Calculated properties

| Formula | Symmetry | Functional | Result | lab value |
|---|---|---|---|---|
| rhombohedral YInSe2 | R-3m, #166 | r²SCAN | lattice constant a 4.138 Å; lattice constant c 23.16 Å; density 5.248 g/cm³; mean distance to the nearest neighbour 2.979 Å | - |
| rhombohedral antimony trisulfide (Sb2S3) | R-3m, #166 | MACE-MPA-0+D3(BJ) (machine-learned potential) | volume 23.6 Å³/atom | Sb2S3 (Pnma): volume 24.38 Å³/atom (293 K, diffraction) |